Calculated properties

Calculations on delta-WN in P-6m2 with PET-OMat-S (machine-learned potential) (remark: without LO-TO splitting) yield a highest Γ-point phonon frequency of 388 cm^-1. Calculations on C40 TaSi2 in P6422 with PET-OMat-S (machine-learned potential) yield an elastic constant C44 of 120.5 GPa. Experiment gives it a C44 of 143.7 GPa (295 K, resonant ultrasound spectroscopy). Calculations on Zn6S3SeTe2 in P3m1 (-1.6% isotropic strain within the (0001) plane) with HSE06@PBE yield a computed direct gap E_g,dir of 1.135 eV. Calculations on CdGeTi2O6 in R3 (keeping the MgGeTi2O6 lattice) with PBE (remark: without LO-TO splitting) yield a highest Γ-point phonon frequency of 667 cm^-1. Calculations on TiMo in C2/m (+0.75% uniaxial strain along [001]) with LDA yield a D(E) averaged from about 0.2 eV below to about 0.2 eV above E_F of 1.358 states/eV per atom, a strain energy E_s of 0.278 meV/atom and a σ (uniaxial, tension positive) of 1.219 GPa. With PBEsol, we obtain for ZnSe a V/N of 22 Å3/atom. When it is measured, the volume is 22.55 Å³/atom (diffraction). Calculations on Ti3Sc4O12 in R-3 with SevenNet-l3i5 (machine-learned potential) yield a V/N of 11 Å3/atom. Calculations on MoNa2O4 in Fd-3m (uniaxial strain ε = -1% along [001]) with PBEsol yield a static relative permittivity of 6. In experiments on unstrained MoNa2O4 (Fd-3m), the static permittivity is 4.1 (ceramic, microwave, 13.394 GHz).